{"compound": "monoclinic NaO3RbSi", "space_group": "No. 7", "method": "r²SCAN", "high-frequency relative permittivity": 2.48, "minimum optical phonon frequency at q = 0 [1/cm]": 40, "maximum zone-center phonon frequency with LO-TO splitting [1/cm]": 1097, "mean polar phonon frequency [1/cm]": 122}
{"compound": "tetragonal Li2SrGeO4 (lithium strontium germanate)", "space_group": "No. 121", "method": "evGW0", "theoretical band-gap energy [eV]": 7.51}
{"compound": "hexagonal IrLaSn", "space_group": "No. 189", "method": "r²SCAN", "total magnetic moment per atom [μB per atom]": 0.00}
{"compound": "Cu2ZrTeI4", "space_group": "I4", "method": "r2SCAN+rVV10", "heat of formation [eV per atom]": -0.51}
{"compound": "tetragonal SiTaTe", "space_group": "No. 129", "method": "r2SCAN+rVV10", "average volume per atom [Å³/atom]": 21.0}
{"compound": "rhombohedral Bi2GeSe3Te", "space_group": "No. 160", "method": "HSE06", "theoretical band-gap energy [eV]": 0.72}
{"compound": "hexagonal Cu3SSe2", "space_group": "No. 187", "method": "r²SCAN", "heat of formation [eV per atom]": -0.24}
{"compound": "monoclinic Hf3O9Ra2Sr", "space_group": "No. 14", "method": "r²SCAN", "heat of formation [eV per atom]": -3.58}
{"compound": "hexagonal Cu2La", "space_group": "No. 191", "method": "r2SCAN+rVV10", "largest principal value of the plasma frequency tensor [eV]": 5.75, "largest minus smallest principal plasma frequency [eV]": 1.35}
{"compound": "orthorhombic BaBr4Ga2", "space_group": "No. 59", "method": "the learned potential PET-MAD, at its own relaxed structure and not DFT's", "MLIP-relaxed volume [Å³/atom]": 32.83, "formation energy from a machine learning potential at its own optimized geometries [eV per atom]": -1.359, "MLIP energy above competing phases (MLIP-relaxed structures) [meV atom⁻¹]": 104}
{"compound": "monoclinic LiO2 (lithium superoxide)", "space_group": "No. 12", "method": "HSE06", "theoretical band-gap energy [eV]": 2.08}
{"compound": "tetragonal Li2CN2 (lithium cyanamide)", "space_group": "No. 139", "method": "GW (G0W0 from r2SCAN)", "theoretical band-gap energy [eV]": 6.39}
{"compound": "rhombohedral Cu6Hg3S12Sb4", "space_group": "No. 146", "method": "r²SCAN", "average volume per atom [Å³/atom]": 21.8}
{"compound": "orthorhombic LiGaO2 (lithium gallate)", "space_group": "No. 33", "method": "G0W0 with the Bethe-Salpeter equation (from r2SCAN)", "theoretical G0W0+BSE optical gap [eV]": 5.70, "lowest direct excitonic transition energy from G₀W₀ and the Bethe–Salpeter equation [eV]": 5.70, "theoretical Eb of the optical-gap exciton [eV]": 0.50, "measured": "band gap = 5.6 eV (powder, optical band gap)"}
{"compound": "BiF3", "space_group": "P63cm", "method": "HSE06 with spin-orbit coupling", "HSE06 lowest direct band gap minus fundamental band gap, both including spin–orbit coupling [eV]": 0.06, "ΔE_valley (VBM, HSE06) [meV]": 0.000}
{"compound": "orthorhombic In2LaPd", "space_group": "No. 63", "method": "r²SCAN", "density [g/cm3]": 8.26, "energy above the convex hull of competing phases [meV atom⁻¹]": 4, "cohesion energy [eV per atom]": 3.98, "total density of states (TDOS) at EF [per eV per atom]": 0.77}
{"compound": "RbAu", "space_group": "Cmcm", "method": "PBEsol", "total magnetic moment per atom [μB per atom]": 0.00}
{"compound": "rhombohedral CrS2Tl", "space_group": "No. 166", "method": "HSE06", "theoretical minimum direct band gap [eV]": 1.68}
{"compound": "tetragonal AgCdO4V", "space_group": "No. 82", "method": "r²SCAN", "total magnetic moment per atom [μB per atom]": 0.00}
{"compound": "cubic InI (indium(I) iodide)", "space_group": "No. 225", "method": "r2SCAN+rVV10", "density [g/cm3]": 4.93, "cohesion energy [eV per atom]": 2.51, "measured": "InI (Cmcm): cohesive energy = 2.35 eV per atom; InI (phase not stated): density = 5.32 g/cm³ (orthorhombic)"}
{"compound": "TlLaCd3Se5", "space_group": "P3m1", "method": "r2SCAN+rVV10", "total magnetic moment per atom [μB per atom]": 0.00}
{"compound": "PbSb2O6-type calcium metaantimonate", "method": "r²SCAN", "density [g/cm3]": 5.24, "energy above the convex hull of competing phases [meV atom⁻¹]": -78, "cohesion energy [eV per atom]": 4.76}
{"compound": "tetragonal CaOs2Si2", "space_group": "No. 139", "method": "PBE", "density [g/cm3]": 9.20, "energy above the convex hull of competing phases [meV atom⁻¹]": -150, "cohesion energy [eV per atom]": 6.08, "total density of states (TDOS) at EF [per eV per atom]": 0.49}
{"compound": "cubic In3Th", "space_group": "No. 221", "method": "phonons alone in r2SCAN, at 300 K", "electron λ_mfp (300 K, r2SCAN) [nm]": 12.5}
{"compound": "cubic AlVO4 (aluminum vanadate)", "space_group": "No. 227", "method": "r2SCAN, of the electrons alone, at long wavelengths", "index of refraction": 2.006, "birefringence": 0.000}
{"compound": "K2NbO3(OH)", "space_group": "Pm", "method": "DD-r2SCANH with spin-orbit coupling", "theoretical band-gap energy [eV]": 4.57}
{"compound": "monoclinic AlTaO4 (aluminum tantalate)", "space_group": "No. 12", "method": "r2SCAN, at 300 K with vibrations", "equilibrium volume at 300 K (r2SCAN + phonons) [Å³/atom]": 11.84, "measured": "volume = 11.73 Å³/atom (diffraction)"}
{"compound": "rhombohedral GaInSi2Te6", "space_group": "No. 146", "method": "r2SCAN+rVV10", "DOS effective mass of electrons mde [m_e]": 1.29, "electron effective mass in the lightest direction [m_e]": 0.31, "largest principal value of the conduction-band effective mass tensor [m_e]": 0.81, "splitting between the lowest and next conduction bands at the conduction band minimum [eV]": 0.60, "hole density-of-states effective mass [m_e]": 3.33, "minimum eigenvalue of the hole effective-mass tensor [m_e]": 0.42}
{"compound": "β-vanadium pentoxide", "method": "r2SCAN+rVV10", "vertical energy spacing from the valence band edge to the next band below [eV]": 0.02, "smallest vertical gap to the next band up among states near the conduction band edge [eV]": 0.07, "minimum energy spacing between the highest and second-highest valence bands near the band edge [eV]": 0.00, "average in-plane electron effective mass [m_e]": 0.79}
{"compound": "cubic LiSbTe", "space_group": "No. 216", "system": "wavelength: 250, thickness: 10", "method": "r²SCAN", "minimum ħω_p over polarizations [eV]": 9.99, "energy of the lowest plasmon mode [eV]": 4.84, "width of the transparency window above the lowest plasmon [eV]": 0.06, "reflectance (250 nm) [%]": 9, "localised surface plasmon Q factor (−ε1/ε2) for 250 nm light": 0.00, "lightness L*": 99}
{"compound": "trigonal Ge3I5TeTl", "space_group": "No. 156", "method": "HSE06 with spin-orbit coupling", "HSE06 Rashba coefficient αR at the CBM [eV Å]": 0.43, "VBM Rashba splitting coefficient calculated with HSE06 [eV Å]": 0.28, "overall weight of one spin axis in the CB-edge spin texture with the HSE06 hybrid functional [%]": 50, "HSE06 lowest direct band gap minus fundamental band gap, both including spin–orbit coupling [eV]": 0.00, "overall single-axis fraction of the VBM spin texture (HSE06) [%]": 50, "ΔE_valley (VBM, HSE06) [meV]": 0.000}
{"compound": "monoclinic AuCrS4", "space_group": "No. 10", "method": "r2SCAN, averaged at 300 K", "avg. mh* [m_e]": 0.57}